When O$_{5}$TiW (I4mm) (at 20 GPa) is calculated with GGA-PBEsol, the lattice parameter a is 5.115 Å, the cell length c is 7.565 Å, the mass density is 5.231 g/cm3, the mean nearest-neighbor separation is 1.789 Å and the average distance from the Ti site to its 5 nearest neighbors is 1.821 Å. When CuPr₂S₄ (I4/mmm) (at 2 GPa) is calculated with GGA-PBEsol, the lattice parameter a is 4.317 Å, the cell length c is 14.80 Å, the mass density is 5.702 g/cm3, the mean nearest-neighbor separation is 2.470 Å, the min. Pr–1NN distance is 2.718 Å and the longest Pr bond length in the first coordination shell is 3.131 Å. When Cs3K3FeO4 (P63mc) is calculated with PBE+U, the lattice parameter a is 10.68 Å and the cell length c is 6.520 Å. When BaHgPb (C2/m) (+3% biaxial strain in the (001) plane) is calculated with r²SCAN, the lattice parameter a is 12.58 Å, the b lattice parameter is 5.488 Å, the cell length c is 8.664 Å, the mass density is 8.634 g/cm3, the mean nearest-neighbor separation is 3.223 Å and the min. Pb–1NN distance is 3.122 Å. We ran PBE+D3(BJ) on HfSe$_{4}$V (P2/m) and found that its lattice parameter a is 5.932 Å, its b lattice parameter is 3.532 Å, its cell length c is 6.139 Å, its mass density is 7.040 g/cm3, its mean nearest-neighbor separation is 2.549 Å and its β angle of the conventional unit cell is 90.12 °. When Ba$_{4}$Bi$_{3}$ (I$\bar{4}$3d) is calculated with GGA-PBEsol, the lattice parameter a is 10.53 Å, the mass density is 6.694 g/cm3 and the mean nearest-neighbor separation is 3.531 Å. Experiment gives it a = 10.55 Å (diffraction). When 2H-gallium(III) antimonide is calculated with GGA-PBEsol, the lattice parameter a is 4.307 Å, the cell length c is 7.099 Å, the mass density is 5.576 g/cm3, the mean nearest-neighbor separation is 2.643 Å, the min. Ga–1NN distance is 2.643 Å and the longest Ga bond length in the first coordination shell is 2.655 Å. When GaSb (F-43m) is measured, the density is 5.619 g/cm³ (single crystal, 293 K). We ran GGA-PBEsol on Zr2N (P42/mnm) (-4.5% biaxial strain in the (001) plane) and found that its lattice parameter a is 5.130 Å, its cell length c is 3.378 Å, its mass density is 7.340 g/cm3, its mean nearest-neighbor separation is 2.141 Å, its min. N–1NN distance is 2.141 Å and its longest N bond length in the first coordination shell is 2.250 Å. We ran GGA-PBE on HfTiSi4 (Amm2) (-3.6% biaxial strain in the (010) plane) and found that its lattice parameter a is 3.486 Å, its b lattice parameter is 3.714 Å, its cell length c is 13.62 Å, its mass density is 6.378 g/cm3, its mean nearest-neighbor separation is 2.515 Å and its min. Hf–1NN distance is 2.643 Å. We ran r²SCAN on CaIn$_{2}$Si$_{2}$ (P4mm) (-1% isotropic strain within the (001) plane) and found that its lattice parameter a is 4.343 Å, its cell length c is 7.283 Å, its mass density is 3.940 g/cm3, its mean nearest-neighbor separation is 2.781 Å, its min. Si–1NN distance is 2.686 Å and its longest Si bond length in the first coordination shell is 3.187 Å. When Fe3Co3Ni4 (P4mm) (+1% uniaxial strain along [001]) is calculated with GGA-PBE, the lattice parameter a is 2.487 Å, the cell length c is 18.07 Å, the mass density is 8.604 g/cm3, the mean nearest-neighbor separation is 2.481 Å, the min. Fe–1NN distance is 2.487 Å and the longest Fe bond length in the first coordination shell is 2.554 Å. We ran GGA-PBE on AlLaO$_{6}$Sc$_{2}$ (R3) (at 6 GPa) and found that its lattice parameter a is 5.368 Å, its cell length c is 14.21 Å, its mass density is 4.941 g/cm3, its mean nearest-neighbor separation is 2.013 Å, its min. Al–1NN distance is 1.942 Å and its longest Al bond length in the first coordination shell is 1.999 Å. When nitratine (nitrate of soda) (at 6 GPa) is calculated with GGA-PBE, the lattice parameter a is 5.024 Å, the cell length c is 15.36 Å, the mass density is 2.523 g/cm3, the mean nearest-neighbor separation is 1.470 Å, the min. N–1NN distance is 1.262 Å and the longest N bond length in the first coordination shell is 1.262 Å. Experiment gives NaNO3 (R-3c) at ambient pressure a density of 2260 kg/m³ (solid). Experiment gives NaNO3 (calcite type, R-3c) at ambient pressure a = 5.07, c = 16.82 Å (298 K). We ran r²SCAN on AlLaNbO$_{6}$Pb (F$\bar{4}$3m) and found that its lattice parameter a is 7.848 Å, its mass density is 7.721 g/cm3, its mean nearest-neighbor separation is 2.088 Å, its min. Al–1NN distance is 1.900 Å and its longest Al bond length in the first coordination shell is 1.900 Å. We ran GGA-PBE on ordered KCl$_{0.5}$Br$_{0.5}$ (R$\bar{3}$m) and found that its lattice parameter a is 4.606 Å, its cell length c is 22.62 Å, its mass density is 2.320 g/cm3, its mean nearest-neighbor separation is 3.235 Å, its min. Br–1NN distance is 3.311 Å and its longest Br bond length in the first coordination shell is 3.311 Å. When Ga$_{2}$NP (P3m1) is calculated with GGA-PBEsol, the lattice parameter a is 3.511 Å, the cell length c is 11.60 Å, the mass density is 4.946 g/cm3 and the mean nearest-neighbor separation is 2.081 Å.